DFT results

Calculations on orthorhombic LiLaSiS4 (space group Ama2) with HSEsol yield a calculated minimum direct energy gap of 3.50 eV, a mass per unit volume of 3.37 g/cm³ and an energy relative to competing phases of -22 meV atom⁻¹. As measured, it has a band gap of 3.71 eV.
With hybrid DFT (HSE06), we obtain for cubic Tl3BeF5 (space group Fm-3m) a calculated minimum direct energy gap of 4.59 eV.